Simulation summary

HSE06 run on BaCO3 in #160, biaxially strained by +0.5% in the (0001) plane finished: atomic volume = 15.3 Å3/atom [experiment: unstrained BaCO3 (Pnma): volume = 15.19 Å³/atom (diffraction)]
r²SCAN run on Al3BAs4 in R3m finished: atomic volume = 20.7 Å3/atom
r²SCAN run on R-Nb2O5 in #12, uniaxially strained by -3% along [001] finished: atomic volume = 13.8 Å3/atom [experiment: unstrained Nb2O5 (C2/m): volume = 14.64 Å³/atom (diffraction)]
r²SCAN run on InGaB3As5 in #8 finished: atomic volume = 17.8 Å3/atom
r²SCAN run on Ga3SnCN3 in #6 finished: atomic volume = 12.6 Å3/atom
r²SCAN+SOC run on Sn4PbGeSi2 in #8, biaxially strained by +3% in the (001) plane finished: atomic volume = 31.0 Å3/atom
HSE06 run on GaAlAsSb in #26, biaxially strained by +1% in the (100) plane finished: atomic volume = 26.3 Å3/atom
r²SCAN+D3(BJ)+SOC run on In2Al2NAs3 in #8 finished: atomic volume = 21.3 Å3/atom
r²SCAN run on Mo5RuRhAl in #25 finished: atomic volume = 14.9 Å3/atom
LDA run on RbScTe2 in #166, uniaxially strained by +0.5% along [1-100] finished: atomic volume = 31.5 Å3/atom
r²SCAN run on Mg2Zn2SSe3 in #160 finished: atomic volume = 23.6 Å3/atom
PBEsol run on La4Se3S3 in Pmc21 finished: atomic volume = 25.6 Å3/atom
PET-OMAD-S (machine-learned potential) run on Ga5P3Sb2 in #44 finished: atomic volume = 23.1 Å3/atom
r²SCAN run on ScMgPt2Al in I-4m2 finished: atomic volume = 17.9 Å3/atom
PET-OMat-S (machine-learned potential) run on ScAlGe in #63 finished: atomic volume = 18.2 Å3/atom
r²SCAN+SOC run on Sc2In3N5 in Imm2 finished: atomic volume = 15.1 Å3/atom
PET-OMat-S+D3(BJ) (machine-learned potential) run on Ag2CdGeS3Se in #8 finished: atomic volume = 23.4 Å3/atom
optPBE-vdW run on Y2OS2 in #36 finished: atomic volume = 19.8 Å3/atom [experiment: Y2OS2 (P21/c): volume = 19.20 Å³/atom (293 K, diffraction)]
optB88-vdW run on eta-AuSn4 in Ccce finished: atomic volume = 27.1 Å3/atom [experiment: AuSn4 (Aea2): volume = 24.84 Å³/atom (diffraction)]
PBEsol run on LaTiC in #59 finished: atomic volume = 20.0 Å3/atom
PET-MAD-S 1.6 (machine-learned potential) run on Ba2Cd2In in #71 finished: atomic volume = 34.9 Å3/atom
HSE06 run on Mg3BN3 in #123, biaxially strained by +1.5% in the (001) plane finished: atomic volume = 10.9 Å3/atom [experiment: unstrained Mg3BN3 (P63/mmc): volume = 12.46 Å³/atom (diffraction)]
HSE06 run on Zn2HgSeTe2 in #8 finished: atomic volume = 28.9 Å3/atom
HSE06 run on Ba4Ge3O10 in #139, uniaxially strained by +0.75% along [110] finished: atomic volume = 13.1 Å3/atom